Calculated properties

* Ag2InAl3 (Fmm2): MACE-MPA-0 (machine-learned potential) V/N 19.2 Å^3/atom
* L12 TaIr3 (Pm-3m), (001) biaxial strain, ε = +2.25%: r2SCAN V/N 15.3 Å^3/atom; vs measured: unstrained TaIr3 (Pm-3m): volume 14.70 Å³/atom (diffraction)
* Ga5P4As (R3m), -0.8% uniaxial strain along [1-100]: SevenNet-l3i5 (machine-learned potential) V/N 21.3 Å^3/atom
* InGaP2 (P3m1): MACE-MPA-0 (machine-learned potential) V/N 23.8 Å^3/atom
* Ta3Hf4ZrSi8 (Pmm2): PBE V/N 17.0 Å^3/atom
* ZnTe, (001) biaxial strain, ε = +0.5%: bond-order (force field) V/N 27.5 Å^3/atom; vs measured: unstrained ZnTe (F-43m): volume 28.08 Å³/atom (diffraction)
* antiperovskite Sc3InB (Pm-3m): LDA V/N 19.3 Å^3/atom; vs measured: volume 18.96 Å³/atom (diffraction)
* AgNiAl3 (P3m1): PBEsol V/N 15.3 Å^3/atom
* In2Ga2N3As (Pmm2), +1.5% biaxial strain in the (100) plane: GFN1-xTB (tight binding) V/N 17.1 Å^3/atom
* Cd4Hg2SeTe5 (P3m1), (0001) biaxial strain, ε = +1.2%: Stillinger-Weber (force field) V/N 33.3 Å^3/atom
* CsAuSe (Cmcm), ε_[100] = +1.2%, uniaxial: MACE-MPA-0 (machine-learned potential) (remark: doubtful: it relaxed to a cell whose proportions differ from the given one's by over 8%) V/N 39.3 Å^3/atom; vs measured: unstrained CsAuSe (Cmcm): volume 35.34 Å³/atom (diffraction)
* Sc4Te2Se (R-3m), (0001) biaxial strain, ε = -2%: PBEsol V/N 23.0 Å^3/atom
* cubic BaCl2: PBEsol V/N 31.4 Å^3/atom; vs measured: volume 32.95 Å³/atom (diffraction)
* CoAs (P63mc): PBEsol V/N 14.3 Å^3/atom; vs measured: CoAs (Cmcm): volume 13.43 Å³/atom (diffraction)
* IrFe3 (Cmmm), at 4 GPa: r2SCAN V/N 12.6 Å^3/atom
* MgCdZn2Te4 (Cm), (001) biaxial strain, ε = -0.75%: r2SCAN V/N 31.2 Å^3/atom